How well do first-principles methods describe Ti2Cd (I4/mmm)?

Lattice constant a. Calculations give 2.817 Å with DFT-PBEsol, 2.864 Å with DFT-PBE and 2.84 Å with DFT (r2SCAN). Experiment gives 2.865 Å (MoSi2 type).

Volume. Calculations give 18.49 Å³/atom with DFT-PBE, 18.07 Å³/atom with HISS+SOC, 18.24 Å³/atom with hybrid DFT (HSE06), 16.92 Å³/atom with LDA+SOC, 17.54 Å³/atom with AM05, 18.55 Å³/atom with rVV10, 18.62 Å³/atom with BEEF-vdW, 18.32 Å³/atom with MACE-MPA-0 (machine-learned potential), 17.61 Å³/atom with DFT-PBEsol, 18.47 Å³/atom with PET-OMat-S (machine-learned potential), 17.93 Å³/atom with SCAN, 17.67 Å³/atom with vdW-DF-C09, 17.02 Å³/atom with DFT (LDA) and 18.17 Å³/atom with DFT (r2SCAN). In the lab it is 18.36 Å³/atom (diffraction).

Lattice constant c. Calculations give 13.49 Å with DFT-PBE, 13.29 Å with DFT-PBEsol and 13.49 Å with DFT (r2SCAN). Measurements give 13.42 Å (powder, X-ray diffraction).